Computed values

compound & symmetry & system & method & result & experimental value \\
\hline
CuAu-ordered CuInS2 & P-4m2 & - & r2SCAN+rVV10 & calculated band gap 0.33 eV & CuInS2 (chalcopyrite, I-42d): band gap 1.5 eV \\
CaNi5Si3 & Cmcm & - & r²SCAN & bulk modulus B$_0$ 149 GPa & - \\
C15 LaNi$_2$ & Fd$\bar{3}$m & - & r²SCAN & atomic volume 16.3 Å³/atom & volume 16.56 Å³/atom (diffraction) \\
Zn$_2$Ni$_3$SbO$_8$(01$\bar{1}$5) slab & C2/m & - & r²SCAN & work function Φ 5.25 eV & - \\
BaCaCu & Cmcm & - & r2SCAN+rVV10 & atomic volume 35.9 Å³/atom & - \\
Ti3Al5 & P4/mmm & (201) surface & r²SCAN & work function Φ 4.43 eV & - \\
Ga$_{15}$Mo$_8$BO$_{48}$ & Fmm2 & - & r2SCANh & atomic volume 10.2 Å³/atom & - \\
In$_8$Rh(PF$_6$)$_7$F$_6$ & P1 & - & r²SCAN & ΔH$_f$ -2.53 eV atom⁻¹ & - \\
CsMo$_6$Te$_7$ & R$\bar{3}$ & - & r²SCAN & atomic volume 28.9 Å³/atom & - \\
CoIr$_4$ & I4/m & - & r²SCAN & ΔH$_f$ 0.01 eV atom⁻¹ & - \\
LiBeBO$_3$ & P$\bar{1}$ & - & r2SCAN+rVV10 & conduction-band density of states effective mass 0.67 m_0; m*$_{DOS}$,h 12.14 m_0; smallest splitting between the lowest and next conduction bands near the conduction band minimum 0.57 eV; effective electron mass m$_n$* in the direction of lowest mass 0.43 m_0; effective electron mass m$_n$* in the direction of largest mass 0.97 m_0; abs(E$_c$↑ − E$_c$↓) 0.00 eV & - \\
Y$_3$Pd$_2$Ag$_3$ & P$\bar{6}$2m & - & r2SCAN+rVV10 & atomic volume 21.4 Å³/atom & - \\
gupeiite (triiron silicide) & - & (110)-oriented surface & RPBE & RPBE-calculated hydrogen adsorption energy ΔE_H* -0.71 eV; RPBE-calculated sulfur adsorption energy ΔE_S* -2.31 eV; RPBE adsorption energy difference E$_{ads}$(H) − E$_{ads}$(S) 1.61 eV & - \\
CaMoO$_4$ (calcium molybdate) & P4/nbm & - & r²SCAN & bulk modulus B$_0$ 84 GPa & CaMoO4 (I41/a): bulk modulus 82 GPa (high-pressure X-ray diffraction) \\
BiSnSe$_2$I(001) slab & Pnma & - & r2SCAN+rVV10 & ionization potential (IP) 5.75 eV & - \\
zincblende cadmium telluride & - & hydrogen interstitial & the study of a defect (r2SCAN, against HSE06's band edges) & defect formation energy at mid-gap under the most favorable growth conditions 1.75 eV & - \\